First-principles data

According to HSE06, stannite ZnAg₂SnTe₄ has a calculated energy band gap of 0.46 eV. According to HSE06, CsLiCu₂Br₄ (No. 23) (+1% uniaxial strain along [100]) has a calculated energy band gap of 3.71 eV. At the HSE06 level, SnGeO₄ (No. 109) shows a calculated energy band gap of 3.15 eV. At the r2SCAN+rVV10 level, Cd₂SnSiP₄ (No. 82) shows a calculated energy band gap of 1.62 eV. At the LDA level, Zr₂Mo₂C₃ (No. 166) shows a calculated energy band gap of 0.00 eV. According to LDA (VWN), Sc₂SnS₄ (No. 12) has a calculated energy band gap of 0.26 eV. According to PBEsol, Sr9P5N (Cm) has a calculated energy band gap of 1.14 eV. At the WC level, WRu₅ (No. 189) shows a calculated energy band gap of 0.00 eV. In the lab, ZnCN2 (I-42d) shows a band gap of 4.32 eV (indirect gap). At the M06-SX level, ZnCN2 (I-4m2) shows a calculated energy band gap of 4.43 eV. At the HSE12 level, W₂Nb₂GeSi₇ (No. 99) shows a calculated energy band gap of 0.00 eV. At the HSE06 level, copper metavanadate (CuV₂O₆) (No. 2) (+1% uniaxial strain along [001]) shows a calculated energy band gap of 3.52 eV. At the HSE06 level, Rb₂KIrO₆ (No. 225) shows a calculated energy band gap of 1.42 eV.